* Sr2ZnAs2 (P3m1, trigonal): hybrid DFT (HSE06) calculated VBM–CBM gap 0.26 eV
* ZnY3N (Pm-3m, cubic): HSEsol K0 90 GPa
* CdSnGe2O6 (R3): vdW-DF3-opt2 (remark: doubtful: it relaxed to a cell whose proportions differ from the given one's by over 8%) calculated VBM–CBM gap 1.53 eV
* CsSnI3 (I4/mcm): DFT-PBEsol (remark: without LO-TO splitting) ω_max(Γ) 114 cm⁻¹
* InGaSSe (R3m, rhombohedral), (0001) in-plane biaxial strain of -1%: PBEsol on HSE06 bands + SOC mean mobility of electrons over crystal directions at room temperature 585.9 cm²/Vs, average in-plane electron mobility at room temperature (strain plane) 554.4 cm²/Vs, electron drift mobility at room temperature, perpendicular to the strain plane 648.9 cm²/Vs, p-type carrier mobility at room temperature (orientational average) 73.30 cm²/Vs, μh (strain-plane average, 300 K) 26.29 cm²/Vs, hole mobility perpendicular to the strained plane at room temperature 167.3 cm²/Vs
* Ba3Lu2S6 (I4/mmm, tetragonal): r2SCAN+D3(BJ)-ATM lowest zone-center optical phonon frequency (negative if imaginary) 34.25 cm⁻¹, average high-frequency dielectric constant 4.885, direction-averaged n(0) 2.210
* TaNb2 (Fd-3m, cubic): hybrid DFT (HSE06) highest phonon frequency at q = 0 for the cell used in the calculation 348.8 cm⁻¹, ν_VRH 0.366, longitudinal sound speed in the polycrystalline material 4.987 km s⁻¹, transverse elastic wave velocity in the polycrystal 2.293 km s⁻¹, Debye temperature from elastic constants 291.6 K
* Cu3PTe4 (P-43m, cubic): DFT (r2SCAN) density of states within about 0.2 eV of the Fermi energy 0.358 states/eV per atom
* Sc2Ag2C (R-3m, rhombohedral): PET-OMat-S (machine-learned potential) modulus of rigidity (Hill average) 34.21 GPa, Hill-averaged Young's modulus 89.88 GPa, elastic modulus C11 131.4 GPa, elastic modulus C12 52.84 GPa, elastic modulus C13 53.39 GPa, elastic modulus C33 142.1 GPa
* Sr2RuAlO6 (Fm-3m): HSE12s (remark: not the ground state) lowest zone-center optical phonon frequency (negative if imaginary) 57.71 cm⁻¹
* LiTlO (R-3m, rhombohedral): MACE-MPA-0+D3(BJ) (machine-learned potential) atomic volume 16.5 A^3/atom
* AuSn2 (R-3m, rhombohedral), shear strain of +1.5% between the [11-20] and [0001] directions: hybrid DFT (HSE06) (remark: without LO-TO splitting) ω_max(Γ) 105 cm⁻¹
* Cu2HgIn2S5 (Cm, monoclinic): SCAN (remark: doubtful: it includes the strain energy of another functional's geometry) heat of formation -0.55 eV atom⁻¹
* Ra2ZnTeO6 (Fm-3m): HISS (remark: doubtful) directionally averaged hole effective mass (harmonic mean) 2.391 m_e
* Ti6BAs2 (P-62m): MACE-MPA-0 (machine-learned potential) heat of formation -0.77 eV atom⁻¹
* Zr3In (P6_3/mmc, hexagonal): PET-OMAD-S (machine-learned potential) (remark: without LO-TO splitting) ω_max(Γ) 193 cm⁻¹
* Pb3SnSe4 (R-3m), -2% biaxial strain in the (0001) plane: DFT (LDA) energy relative to the unstrained structure 5.927 meV atom⁻¹, mean biaxial stress (tension positive) -1.795 GPa
* Hf8Fe3Ni (P422): hybrid DFT (HSE06) atomic volume 18.2 A^3/atom
* NbCu2 (P6/mmm): DFT (r2SCAN) c-axis ρe-ph at room temperature 4.350 μΩ-cm, electron-phonon mass enhancement parameter λ 0.191, electron mean free path at room temperature 13.83 nm
* MnP-type platinum silicide, (100) in-plane biaxial strain of -1.5%: SevenNet-l3i5 (machine-learned potential) energy relative to the unstrained structure 4.054 meV atom⁻¹, mean biaxial stress (tension positive) -2.786 GPa
* LiSi2P3 (Imm2, orthorhombic): DFT (r2SCAN) atomic volume 19.0 A^3/atom
* ZrPtNi4 (F-43m), at 7.5 GPa: DFT (r2SCAN) (remark: without LO-TO splitting) ω_max(Γ) 401 cm⁻¹
* manganese ditelluride (P-3m1, trigonal): LDA (VWN) density of states within about 0.2 eV of the Fermi energy 0.723 states/eV per atom, mean magnitude of the group velocity on the Fermi surface 3.710 10⁵ m/s, spin polarization near the Fermi level -2.91 %, maximum local spin moment 2.905 μ_B [lab value: MnTe2 (Pa-3): ordered moment = 4.28 μB (for Mn, at 4 K)]
* GeP2 (Pa-3), at 4 GPa: MACE-MPA-0 (machine-learned potential) lowest zone-center optical phonon frequency (negative if imaginary) 96.92 cm⁻¹
* AgBiF4 (I4_1/amd, tetragonal): DFT-PBEsol lowest zone-center optical phonon frequency (negative if imaginary) 53.68 cm⁻¹, average high-frequency dielectric constant 3.502, direction-averaged n(0) 1.871, birefringence (ne − no) 0.028
* MgCd3HgTe5 (R3m, rhombohedral): DFT (r2SCAN) calculated lowest direct bandgap 0.733 eV
* Ti8Si5C (I-4, tetragonal): DFT-PBEsol density of states within about 0.4 eV of the Fermi energy 0.649 states/eV per atom, modulus of rigidity (Hill average) 77.76 GPa, Hill-averaged Young's modulus 198.2 GPa, elastic modulus C11 321.0 GPa, elastic modulus C12 84.14 GPa, elastic modulus C13 63.54 GPa
* Sb4O7 (P-1, triclinic): DFT (LDA) atomic volume 13.9 A^3/atom
* Y4InAl2N7 (R3m, rhombohedral): DFT-PBEsol directionally averaged hole effective mass (harmonic mean) 0.642 m_e, modulus of rigidity (Hill average) 88.77 GPa, Hill-averaged Young's modulus 229.7 GPa, elastic modulus C11 320.4 GPa, elastic modulus C12 139.1 GPa
* Ba4MgAl (P4/mmm, tetragonal): SevenNet-0 (machine-learned potential) lowest zone-center optical phonon frequency (negative if imaginary) 10.45 cm⁻¹
* NbVMo2 (Imm2): DFT (r2SCAN) electron-phonon mass enhancement parameter λ 0.303, electron mean free path at room temperature 11.27 nm
* SbSeS (Cm): MS1 (remark: doubtful: it includes the strain energy of another functional's geometry) mixing energy relative to SbSe2 and SbS2 in the C2/m structure 8.291 meV atom⁻¹